HSE06@PBE run on (001)-oriented aragonite-type PbCO₃ surface, film thickness 4.3 Å finished: ionization energy = 6.97 eV
GGA-PBEsol run on (010)-oriented In₂Ga₂PAs₃ surface in #8, film thickness 8.2 Å finished: ionization energy = 5.05 eV
HSE06@PBE run on BiSbTe3 in R3m, sheet, 3 layers (remark: doubtful) finished: ionization energy = 4.83 eV
LDA run on 3R-WS₂, two-dimensional crystal, layer number N = 1 finished: ionization energy = 5.94 eV; vs experiment: WS2 (R3m): ionisation energy = 5.74 eV (film, 1 layer)
HSE06 run on (010)-oriented In₃PAsSb surface in #8, film thickness 8.7 Å finished: ionization energy = 5.27 eV
GGA-PBE run on InAs, (110)-cut slab, approximately 13 Å thick, with P on the outermost As sites finished: ionization energy = 4.98 eV
GGA-PBEsol run on (112̄0)-oriented Rb₂LiFeF₆ surface in #164, film thickness 9.1 Å finished: ionization energy = 5.72 eV
PBEsol+D3(BJ) run on InS in #194, two-dimensional crystal, 2 ML finished: ionization energy = 6.14 eV
SCAN run on (010)-oriented In₂Ga₂AlAs₅ surface in #8, film thickness 6.1 Å finished: ionization energy = 5.20 eV
HSEsol run on (112̄0)-oriented In₂GaAs₃ surface in #156, film thickness 8.4 Å finished: ionization energy = 5.40 eV
r²SCAN+D3(BJ) run on MoSSe in Cm, sheet, 4 layers (remark: doubtful) finished: ionization energy = 5.33 eV
revPBE run on Al2PAs in R3m, (11-20) surface, 7.9 Å film finished: ionization energy = 5.48 eV
GGA-PBE run on BiSb, (112̄0)-cut slab, thickness ≈ 9 Å finished: ionization energy = 4.37 eV
rev-vdW-DF2 run on BN in #187, two-dimensional crystal, 2 ML (remark: doubtful) finished: ionization energy = 6.04 eV
PW91 run on (112̄0)-oriented Sn₄PbS₃Te₂ surface in #160, film thickness 8.6 Å finished: ionization energy = 4.49 eV
HSE06@PBE run on AsPS₃ in #14, two-dimensional crystal, layer number N = 1 finished: ionization energy = 6.39 eV
LDA run on (100)-oriented α-PbO2-type TiO₂ surface, film thickness 4.5 Å finished: ionization energy = 8.16 eV; vs experiment: TiO2 (phase not stated): ionisation energy = 7.3 eV
GGA-PBE run on NiSn₃O₄, two-dimensional crystal (remark: doubtful) finished: ionization energy = 4.81 eV
r²SCAN+D3(BJ) run on (101̄0)-oriented Zn₃Si₂GeN₆ surface in #157, film thickness 14.0 Å finished: ionization energy = 5.11 eV
GGA-PBEsol run on rutile HfO2 in P42/mnm, (001) surface, 8.1 Å film finished: ionization energy = 5.27 eV
GGA-PBE run on Cd2PCl, (11-20) film, about 9 Å thick (on the ordered crystal's own axes), with Sb for the outermost P finished: ionization energy = 4.99 eV
revPBE run on Ga3P2As in Imm2, (010) surface, 17.8 Å film finished: ionization energy = 4.96 eV
TPSS run on (110)-oriented RbAu surface in #221, film thickness 11.9 Å finished: ionization energy = 3.48 eV
GGA-PBE run on sinoite (Si₂N₂O), (010) facet, film thickness 11.1 Å finished: ionization energy = 6.57 eV
r²SCAN run on (112̄0)-oriented Pb₄CdSTe₄ surface in #160, film thickness 4.4 Å finished: ionization energy = 5.04 eV
HSE06 run on beta-Ge3N4 in P63/m, (0001) surface, 7.7 Å film finished: ionization energy = 6.77 eV
HSEsol run on (010)-oriented TiSiN₂O surface in #9, film thickness 8.7 Å finished: ionization energy = 5.98 eV
GGA-PBE run on (010)-oriented Pb₂SeTe surface in #26, film thickness 7.5 Å finished: ionization energy = 3.74 eV
r²SCAN+rVV10 run on MgO in F-43m, (110) surface, 6.4 Å film finished: ionization energy = 5.84 eV; vs experiment: MgO (Fm-3m): ionisation energy = 6.7 eV (MIES)
RPBE run on (112̄0)-oriented HgZnSSe surface in #156, film thickness 10.1 Å finished: ionization energy = 5.57 eV
HSE06@PBE run on (112̄0)-oriented GaBP₂ surface in #156, film thickness 7.0 Å finished: ionization energy = 5.55 eV
GGA-PBEsol run on (101̄0)-oriented Li₃LaBi₂ surface in #164, film thickness 16.2 Å finished: ionization energy = 3.75 eV